C12: calculated and measured

### rock-salt YS
| source | value | notes |
|---|---|---|
| PBE | 26.29 GPa | calculated |
| r²SCAN | 29 GPa | calculated |
| LDA | 27.8 GPa | calculated |
| PBEsol | 24.51 GPa | calculated |
| PBE0 | 33.8 GPa | calculated |
| expt. | 20 GPa | - |

### rock-salt YbAs
| source | value | notes |
|---|---|---|
| PBEsol | 14.4 GPa | calculated |
| PBE | 15.8 GPa | calculated |
| OFR2 | 15.8 GPa | calculated |
| rev-vdW-DF2 | 14.9 GPa | calculated |
| LDA | 14.5 GPa | calculated |
| expt. | 147.8 GPa | NaCl structure, single crystal, Brillouin scattering |

### zinc-blende HgSe
| source | value | notes |
|---|---|---|
| HSE06 | 44.7 GPa | calculated |
| PET-MAD-S 1.6+D3(BJ) (machine-learned potential) | 44.5 GPa | calculated |
| PBE | 37.6 GPa | calculated |
| PBE0 | 45.2 GPa | calculated |
| LDA | 52.45 GPa | calculated |
| expt. | 43.1 GPa | single crystal, 298 K |
| expt. | 44 GPa | 300 K |

### Y3Fe5O12 (Ia-3d)
| source | value | notes |
|---|---|---|
| PBEsol | 114 GPa | calculated |
| PBE | 103 GPa | calculated |
| PBE0 | 112 GPa | calculated |
| r²SCAN | 114 GPa | calculated |
| HSE06 | 112 GPa | calculated |
| expt. | 107.7 GPa | garnet, single crystal, 300 K |
| expt. | 110.6 GPa | 298 K, ultrasonic velocities |
| expt. | 109.5 GPa | garnet |

### carobbiite (KF)
| source | value | notes |
|---|---|---|
| HSE06 | 14.9 GPa | calculated |
| r²SCAN | 14.4 GPa | calculated |
| PBE0 | 14.9 GPa | calculated |
| LDA | 17.44 GPa | calculated |
| HSEsol | 15.5 GPa | calculated |
| expt. | 14.6 GPa | single crystal, 300 K |
| expt. | 15.2 GPa | single crystal, 300 K |

### HgCl (I4/mmm)
| source | value | notes |
|---|---|---|
| r2SCAN+rVV10 | 24.09 GPa | calculated |
| LDA | 28.56 GPa | calculated |
| rev-vdW-DF2 | 17.59 GPa | calculated |
| expt. | 17.1 GPa | Brillouin scattering |
| expt. | 17.2 GPa | calomel, single crystal, 293 K |

### UAl2 (Fd-3m)
| source | value | notes |
|---|---|---|
| r²SCAN | 33.4 GPa | calculated |
| expt. | 39.2 GPa | cubic, single crystal, 298 K, ultrasonic pulse-echo |

### cubic ZrC
| source | value | notes |
|---|---|---|
| r2SCAN+rVV10 | 108.6 GPa | calculated |
| PBE0 | 108 GPa | calculated |
| HSE06 | 109 GPa | calculated |
| PBE | 103.8 GPa | calculated |
| PBEsol | 105.7 GPa | calculated |
| expt. | 98.7 GPa | cubic, single crystal, 298 K |
| expt. | 100 GPa | roughly, at room temperature, from phonon dispersion curves |
| expt. | 99 GPa | rock salt, single crystal |